Calculated properties

- LiCuO (I4/mmm): GGA-PBE volume 11.7 Å³/atom [lab value: volume = 11.50 Å³/atom (diffraction)]
- WMoS4 (Cm): PBE+D3(BJ) volume 17.3 Å³/atom